Simulation summary

## CaCu2Al2 (space group P4/nmm)
r2SCAN results
lattice constant a: 4.167 Å
lattice constant c: 10.25 Å
density: 4.125 g/cm³
mean distance to the nearest neighbour: 2.609 Å
shortest distance between two atoms: 2.436 Å

## B2 ruthenium monosilicide, Ca-on-Ru substitution, 1 in 16
HSE06 results
substitution energy: 5.43 eV

## BaScP<sub>2</sub>O<sub>8</sub> (space group P-3m1), neutral Li interstitial defect, 36-atom cell
HSE06 results
density of states within about 0.4 eV of the Fermi level: 0.511 states/eV per atom

## Ba4SrCa3Te8 (space group R-3m)
vdW-DF results
remark: doubtful: it includes the strain energy of another functional's geometry
formation energy: -1.93 eV/atom

## LaScNi<sub>2</sub>Sn<sub>2</sub> (space group P-3m1), (10-10)-oriented surface, 15.3 Å film
PBEsol results
work function: 4.60 eV

## Ba4CaTa3O12 (space group Im-3m)
HSE12s results
Poisson's ratio (Hill average): 0.277

## ScNi<sub>2</sub>B (space group P3<sub>2</sub>12), Fe-on-Ni substitution, 1 in 18
MACE-MPA-0+D3(BJ) (machine-learned potential) results
substitution energy: 0.45 eV

## V2FeNiSn2 (space group I-42d)
r2SCAN results
elastic constant C13: 101.0 GPa
elastic constant C33: 273.3 GPa
elastic constant C44: 49.48 GPa
Poisson's ratio (Hill average): 0.332
longitudinal speed of sound in a polycrystal: 5.521 km/s
transverse speed of sound in a polycrystal: 2.772 km/s

## SnSi<sub>3</sub>O<sub>8</sub> (space group P3m1)
HSE06 results
electron effective mass: 0.74 m_e

## LaYCu2S2Te2 (space group Pc)
HSE06 results
formation energy: -1.45 eV/atom

## NaCdP (space group F-43m)
LC-ωPBE results
calculated band gap: 5.43 eV

## Cs<sub>4</sub>AgI<sub>3</sub> (space group Cmmm), Zn-on-Ag substitution, 1 in 4
r2SCAN results
net spin moment of the cell: 1 μB

## Ti<sub>3</sub>WAl<sub>2</sub>C<sub>2</sub> (space group P3m1), (11-20)-oriented surface, 4.5 Å film
PBEsol results
surface energy: 2.79 J/m2

## HfW<sub>2</sub>RuO<sub>8</sub> (space group Cmm2)
r2SCAN results
lattice constant a: 6.870 Å
lattice constant b: 6.891 Å
lattice constant c: 5.786 Å
density: 9.399 g/cm³
mean distance to the nearest neighbour: 1.967 Å
shortest distance between two atoms: 1.931 Å

## BaMg<sub>2</sub>PtAu (space group I4mm), (100)-oriented surface, 6.6 Å film
HSE06 results
calculated band gap: 0.00 eV

## Nb5Ge2Sb (space group I4/mcm), neutral Nb vacancy (4-fold site), 32-atom cell
r2SCAN+SOC results
density of states within about 0.4 eV of the Fermi level: 0.485 states/eV per atom

## Mg<sub>2</sub>ScPd<sub>2</sub> (space group P-3m1), (11-20)-oriented surface, 9.0 Å film
rev-vdW-DF2 results
density of states within about 0.2 eV of the Fermi level: 0.581 states/eV per atom

## Ca<sub>2</sub>FeIrO<sub>6</sub> (space group C2/m), neutral O vacancy defect (3-fold site), 40-atom cell
LDA results
remark: not the ground state
density of states within about 0.4 eV of the Fermi level: 0.617 states/eV per atom
spin polarisation near the Fermi level: 19.37 %
net spin moment of the cell: 14.62 μB
largest spin moment on one atom: 3.317 μB

## Rh<sub>3</sub>NiPt<sub>3</sub> (space group Cmcm)
PET-OMat-S (machine-learned potential) results
volume: 14.3 Å³/atom

## CoNi2Al4 (space group R-3m), (0001) surface, 12.9 Å film
HISS results
calculated band gap: 0.00 eV

## HfZrAg (space group I4mm), (100) surface, 8.0 Å film
r2SCAN results
surface energy: 1.96 J/m2

## BaO6Br2 (space group C2/c)
r2SCAN results
lattice constant a: 12.35 Å
lattice constant b: 7.993 Å
lattice constant c: 8.580 Å
density: 3.993 g/cm³
mean distance to the nearest neighbour: 1.787 Å
β of the conventional cell: 129.5 °
observed: a = 13.315, b = 7.902, c = 8.58 Å (single crystal, single-crystal X-ray diffraction, on the paper's own axes)

## CdZn<sub>4</sub>SeTe<sub>4</sub> (space group Imm2)
r2SCAN+D3(BJ) results
electron effective mass: 0.11 m_e

## YZrAs (space group I4/mmm)
PET-OMAD-S (machine-learned potential) results
volume: 21.4 Å³/atom

## Cs<sub>2</sub>PbZn<sub>2</sub>S<sub>4</sub> (space group C2/m), Sb-on-S substitution (3-fold site), 1 in 12
r2SCAN results
substitution energy: 2.68 eV

## HfMoCr<sub>4</sub> (space group F-43m), neutral Mo vacancy defect, 24-atom cell
PBEsol results
density of states within about 0.4 eV of the Fermi level: 0.959 states/eV per atom

## In<sub>3</sub>Al<sub>2</sub>As<sub>4</sub>Sb (space group Imm2), (100)-oriented surface, 8.5 Å film
HSE06 results
calculated smallest direct gap: 1.653 eV

## LiMnO2 (space group Fddd), Pb substituting for Li, 1 in 8
optPBE-vdW results
remark: doubtful: it includes the strain energy of another functional's geometry
substitution energy: 5.28 eV

## copper germanium sulfide (Cu<sub>2</sub>GeS<sub>3</sub>) (space group Fdd2), P-on-S substitution (site 1 of 3), 1 in 12
r2SCAN results
substitution energy: 1.12 eV

## Rb<sub>2</sub>TiCl<sub>4</sub>Br<sub>2</sub> (space group I4/mmm), S-on-Cl substitution, 1 in 16
r2SCAN results
substitution energy: 2.63 eV

## Sr2AuSb (space group Fm-3m), neutral Au vacancy, 32-atom cell, from the pure elements
PBEsol results
formation energy: 1.00 eV

## L12 TiPt<sub>3</sub> (space group Pm-3m), Y-on-Ti substitution, 1 in 8
LDA results
density of states within about 0.4 eV of the Fermi level: 0.582 states/eV per atom